ordered Ta0.5Nb0.5AsSe (space group C2/c, No. 15) by PET-OMat-S (machine-learned potential) (remark: doubtful: the cell and its end members may not have kept one structure) => ΔH_mix relative to TaAsSe (Immm) and NbAsSe (Immm) -1.759 meV atom⁻¹
Hf3Rh3Ni2B (space group P-62m) by r2SCAN+rVV10 => density of electronic states g(E) within roughly 0.4 eV on either side of the Fermi level 0.405 states/eV per atom
Ir2Rh (space group P-3m1, No. 164), (0001) slab, film thickness 19.8 Å by vdW-DF => γ_surf 2.47 J/m^2
Fe7Al (space group I4/mmm, No. 139), substitutional Si on the Al site, 1/4 substitution by N12 (remark: doubtful: it includes the strain energy of another functional's geometry) => substitutional energy -0.82 eV
CdGa4Bi4S (space group Cm, No. 8), neutral Li in an interstitial position, 30-atom supercell, referenced to the pure elements by HSE06 hybrid DFT (remark: doubtful: it includes the strain energy of another functional's geometry) => E_form -0.54 eV
Zr2Ni4GaSb (space group P-3m1) by mTASK => density of electronic states g(E) within roughly 0.2 eV on either side of the Fermi level 0.468 states/eV per atom
Ni8Ga2Sb (space group C2/m, No. 12), (0 0 1) slab, film thickness 10.9 Å by HSE06 hybrid DFT (remark: doubtful: it includes the strain energy of another functional's geometry) => γ_surf 1.95 J/m^2
huanzalaite (MgWO4), substitutional Au on the Mg site, 1/4 substitution by r2SCAN meta-GGA => theoretical largest gap near EF 1.165 eV, theoretical E_LUMO − E_HOMO 0.070 eV; vs measured: undoped MgWO4 (wolframite, monoclinic, P2/c): band gap = 4.06 eV